Simulation summary

Q: What does DFT (PBEsol) give for B20 MnSi (space group P213)?
A: The spin magnetic moment μS on the manganese atom is 0.91 μB.
Measurements on it find an ordered moment of 0.4 μB (B20, for Mn, approximate, low-temperature helical phase).

Q: What does DFT (PBEsol) give for CsCl-type IrSc?
A: The volume per atom is 16.2 Å^3/atom.
Measurements on IrSc (Pm-3m) find a volume of 16.48 Å³/atom (diffraction).